First-principles data

Experiment gives Na2Zn2S3 (C2/c) a band gap of 3.6 eV (powder, diffuse reflectance). When monoclinic Na2Zn2S3 (sodium zinc sulfide) (space group P21/c, No. 14) is calculated with DFT-HSE06, the calculated electronic band gap is 3.20 eV.
Measurements on PbBi2Nb2O9 (Cmc21) find an optical gap of 2.88 eV. We ran DD-r2SCANH with spin-orbit coupling on orthorhombic lead bismuth niobate and found that its calculated electronic band gap is 3.74 eV.
When LaMoO5 (space group P21/c) is calculated with DD-r2SCANH with spin-orbit coupling, the calculated electronic band gap is 5.05 eV.
In the lab, SrAl4O7 (C2/c) shows an optical gap of 5.11 eV (powder, doped with 15% Dy3+, combustion synthesis, UV absorption). We ran DD-r2SCANH with spin-orbit coupling on monoclinic strontium dialuminate (space group C2/c, No. 15) and found that its calculated electronic band gap is 7.78 eV.
We ran DD-r2SCANH with spin-orbit coupling on MgInGaO4 (space group R3m) and found that its calculated electronic band gap is 5.03 eV.
We ran QSGW on Cd2Sb2O7 (space group Fd-3m) and found that its calculated electronic band gap is 3.79 eV.
When monoclinic P4O3S6 (space group P21/m, No. 11) is calculated with DFT-HSE06, the calculated electronic band gap is 4.13 eV.
When scheelite zirconium orthogermanate (start: r²SCAN) is calculated with GW (G0W0 from r2SCAN), the calculated electronic band gap is 6.38 eV.